How well do first-principles methods describe Magnéli phase Ti9O17?

Volume: calculated: DFT-PBEsol 10.39 Å³/atom; r²SCAN+D3(BJ)-ATM 10.42 Å³/atom; PET-OMat-S (machine-learned potential) 10.8 Å³/atom; GFN1-xTB (tight binding) 9.368 Å³/atom; r²SCAN+U 10.61 Å³/atom; DFT-r2SCAN 10.51 Å³/atom | expt.: 10.53 Å³/atom (diffraction); 10.45 Å³/atom (diffraction)